DFT results

crystal & symmetry & system & method & remark & IP [eV] & lab value \\
\hline
ferroelectric orthorhombic zirconium oxide (100) surface & - & 7.9 Å slab & GGA-PBEsol & - & 7.35 & - \\
ordered In$_{0.5}$Al$_{0.5}$As$_{0.5}$Sb$_{0.5}$ (11$\bar{2}$0) surface & No. 160 & 4.4 Å slab & GGA-PBE & - & 5.16 & - \\
gallium(II) sulfide (GaS) & No. 166 & nanosheet, 1 monolayer & r²SCAN+D3(BJ) & - & 6.48 & GaS (P63/mmc): ionisation energy 6.5 eV \\
BiSbTe$_3$ & No. 8 & nanosheet, layer count 2 & PBE+D3(BJ) & - & 4.78 & - \\
BaMoS$_4$ (barium molybdenum sulfide) & No. 88 & (001) face, 4.1 Å slab & GGA-PBEsol & - & 5.81 & - \\
ordered In$_{0.5}$Al$_{0.5}$P$_{0.5}$As$_{0.5}$ (11$\bar{2}$0) surface & No. 156 & 6.2 Å slab & HSE06@PBE & - & 5.79 & - \\
3R-tungsten disulphide & No. 160 & nanosheet, layer count 2 & LDA & doubtful & 5.58 & WS2 (R3m): ionisation energy 5.74 eV (film, 1 layer) \\
MoSeTe & No. 164 & nanosheet, 1 monolayer & LDA & doubtful & 5.04 & - \\
marcasite-type OsP2 & Pnnm & (010) surface, 5.9 Å film & HSE & - & 5.60 & - \\
silver diphosphide (AgP$_2$) & No. 14 & (001) face, 14.5 Å slab & GGA-PBE & - & 5.15 & - \\
InGa$_5$Se$_6$ (indium gallium selenide) & No. 8 & nanosheet, layer count 2 & r²SCAN+D3(BJ) & doubtful & 5.68 & - \\
reidite (zirconium orthosilicate) & - & (001) face, 7.8 Å slab & GGA-PBE & - & 7.52 & - \\
ordered InAs$_{0.6}$Sb$_{0.4}$ (100) surface & No. 119 & 6.7 Å slab & r²SCAN & - & 4.79 & - \\
Al$_3$PSb$_2$ (100) surface & No. 119 & 10.6 Å slab & r²SCAN & - & 5.05 & - \\
elemental mercury (Hg) & - & thin (001)-oriented layer, thickness: approx. 8 Å & GGA-PBE & - & 5.37 & - \\
Sb$_2$Se$_2$Te & No. 160 & nanosheet, layer count 3 & PBE0@PBE & doubtful: the step to a band edge, which was taken from another method's bands, may not hold here & 5.75 & - \\
ordered PbS$_{0.5}$Se$_{0.25}$Te$_{0.25}$ (100) surface & No. 12 & 21.1 Å slab & GGA-PBEsol & - & 5.13 & - \\
Fe2PAsSe6 & Cm & sheet, 1 layer & rev-vdW-DF2 & doubtful & 5.26 & - \\
AlInO$_3$ (aluminum indium oxide) & No. 194 & (10$\bar{1}$0) face, 11.3 Å slab & GGA-PBE & - & 5.54 & - \\
calcium orthoplumbate (Ca$_2$PbO$_4$) & No. 55 & (010) face, 14.6 Å slab & r²SCAN & - & 5.19 & - \\
wurtzite magnesia (10$\bar{1}$0) surface & - & 5.7 Å slab & LAK & - & 5.89 & MgO (Fm-3m): ionisation energy 6.7 eV (MIES) \\
cadmium telluride (CdTe) & - & thin (10$\bar{1}$0)-oriented layer, thickness: approx. 12 Å & revTPSS & - & 5.30 & - \\
tin(IV) sulfide (SnS$_2$) & No. 122 & (110) face, 12.2 Å slab & r²SCAN+D3(BJ) & - & 6.76 & SnS2 (P-3m1): ionisation energy 6.54 eV \\
ordered AlSe$_{0.5}$S$_{0.5}$ & - & As on the S site in a sheet, substituted fraction x = 1/8 & HSE06@PBE & - & 5.99 & - \\
YTlBr$_4$ (yttrium thallium bromide) & No. 65 & (010) face, 20.9 Å slab & GGA-PBE & - & 6.34 & - \\
YSc2InN4 & I4/mmm & (100) surface, 11.6 Å film & RPBE & - & 3.35 & - \\
beta-Ge3N4 & P63/m & (0001) surface, 6.2 Å film & GGA-PBE & - & 6.18 & - \\
Bi2Sb2Se3Te3 & Pm & sheet, 2 layers & PBEsol+D3(BJ) & doubtful & 5.42 & - \\
ordered In$_{0.5}$Ga$_{0.5}$N (100) surface & No. 31 & 6.8 Å slab & GGA-PBEsol & - & 5.60 & - \\
Al2TeSe & - & Sb substituting for Se in a sheet, 1 in 9 & WC & doubtful & 4.91 & - \\
CsCl-type cesium auride (110) surface & - & 9.3 Å slab & GGA-PBEsol & - & 3.96 & CsAu (Pm-3m): ionisation energy 4 eV (photoemission threshold) \\
ordered In$_{0.5}$Ga$_{0.5}$S & No. 164 & nanosheet, layer count 3 & HSE06@PBE & doubtful & 6.29 & - \\